Simulation summary

GGA-PBEsol run on Ti6Fe2Co3Ir (I4mm, #107), -1.5% biaxial strain parallel to (110) finished: a = 4.189 Å, lattice parameter c = 17.57 Å, calculated density = 8.277 g/cc, mean NN distance = 2.538 Å, minimum distance from Ir to its nearest neighbors = 2.589 Å, first-shell Ir bond distance (max.) = 2.605 Å
r²SCAN run on CdHg3S2Te2 (R3m, #160) finished: a = 4.422 Å, lattice parameter c = 43.41 Å, calculated density = 7.004 g/cc, mean NN distance = 2.659 Å, minimum distance from Hg to its nearest neighbors = 2.548 Å, first-shell Hg bond distance (max.) = 2.844 Å
GGA-PBEsol run on Ca2Zn4AlGa3 (C222, #21) (remark: doubtful: the k-mesh, or the interpolation on it, may be too coarse) finished: a = 5.725 Å, lattice parameter c = 5.759 Å
r²SCAN run on CaRuC (P4/nmm, #129), at a pressure of 3 GPa finished: a = 3.719 Å, lattice parameter c = 7.837 Å, calculated density = 4.693 g/cc, mean NN distance = 2.380 Å, minimum distance from Ca to its nearest neighbors = 3.015 Å, first-shell Ca bond distance (max.) = 3.267 Å
GGA-PBEsol run on ZnPbHg6Se8 (Pm, #6) finished: a = 7.093 Å, length of lattice vector b = 8.704 Å, lattice parameter c = 7.532 Å, calculated density = 7.527 g/cc, mean NN distance = 2.607 Å, conventional unit-cell parameter β = 90.38 deg
r²SCAN run on NiCuCl6 (R-3, #148) finished: a = 5.898 Å, lattice parameter c = 15.79 Å, calculated density = 3.508 g/cc, mean NN distance = 2.268 Å
HSE run on actinium oxide (P-3m1, #164), -1% biaxial strain parallel to (0001) finished: a = 4.036 Å, lattice parameter c = 6.395 Å, calculated density = 9.242 g/cc, mean NN distance = 2.511 Å, minimum distance from O to its nearest neighbors = 2.436 Å, first-shell O bond distance (max.) = 2.814 Å; vs expt.: unstrained Ac2O3 (hexagonal La2O3 type, P-3m1): a = 4.07, c = 6.29 Å (X-ray diffraction); unstrained Ac2O3 (hexagonal, P-3m1): density = 9.19 g/cm³ (293 K)
r²SCAN run on Pt3NiZn (Cmcm, #63), FM state finished: a = 3.905 Å, length of lattice vector b = 18.33 Å, lattice parameter c = 3.915 Å, calculated density = 16.82 g/cc, mean NN distance = 2.630 Å
HSE run on Ga2In2P3As (Cmm2, #35), Cmm2 ordered phase finished: a = 8.078 Å, length of lattice vector b = 8.104 Å, lattice parameter c = 5.770 Å, calculated density = 4.721 g/cc, mean NN distance = 2.445 Å
GGA-PBEsol run on CsRbH2 (P4/mmm), -2.4% biaxial strain in the (110) plane finished: a = 3.611 Å, lattice parameter c = 7.099 Å, calculated density = 3.957 g/cc, mean NN distance = 3.052 Å, minimum distance from Cs to its nearest neighbors = 3.111 Å, first-shell Cs bond distance (max.) = 3.187 Å
r²SCAN run on AgC5N6H3 (P2_1/c, #14), uniaxial [001] strain of +2.4% (remark: doubtful: two programs disagree under PBEsol) finished: a = 3.537 Å; vs expt.: AgC5N6H3 (P21/c): a = 3.546, b = 12.373, c = 14.679 Å (single crystal, single-crystal X-ray diffraction, on the paper's own axes)
HSE run on CuAg3Hg2Si2S8 (P1, #1), at a pressure of 1.5 GPa finished: a = 6.500 Å, length of lattice vector b = 6.842 Å, lattice parameter c = 7.648 Å, calculated density = 5.376 g/cc, mean NN distance = 2.258 Å, minimum distance from Si to its nearest neighbors = 2.106 Å